Formula  Symmetry  System  experiment  Functional  Remark  ΔH_f [eV per atom]
CuAgZnBr4  P1, triclinic  ordered P1 structure with 50% unlike-atom pairs  -  GGA-PBEsol  -  -0.6
LaRhAuGa2  P4/nmm, tetragonal  -  -  MACE-MPA-0 (machine-learned potential)  -  -0.8
Ca3CdS4  Pmmm, orthorhombic  -  -  r2SCAN meta-GGA  -  -2.0
Ba2N6BrF  Pm, monoclinic  -  -  MS0  doubtful: it includes the strain energy of another functional's geometry  -1.1
TiVIr6  P-6m2, hexagonal  -  -  r2SCAN meta-GGA  -  -0.6
Pb5Sn2Se7  Immm, orthorhombic  ordered Immm structure with 43% unlike-atom pairs  -  r2SCAN meta-GGA  -  -0.6
Tl4Ga4Se7Te  P3m1  -  -  r2SCAN+D3(BJ)  -  -0.4
LiLuCl4  I4_1/a, tetragonal  -  -  GGA-PBEsol  -  -2.1
TiSnS2Se2  P-3m1  -  -  SCAN+rVV10  -  -0.9
MgTiGa2  P4/mmm  -  -  optB88-vdW  -  -0.3
mercury tungstate  I4_1/a, tetragonal  -  HgWO4 (C2/c): formation enthalpy -937 kJ/mol (298 K)  r2SCAN meta-GGA  -  -1.6
M-yttrium tantalate  C2/c, monoclinic  -  formation enthalpy -2067 kJ/mol (powder, 298 K, oxide melt solution calorimetry)  SevenNet-l3i5 (machine-learned potential)  -  -3.3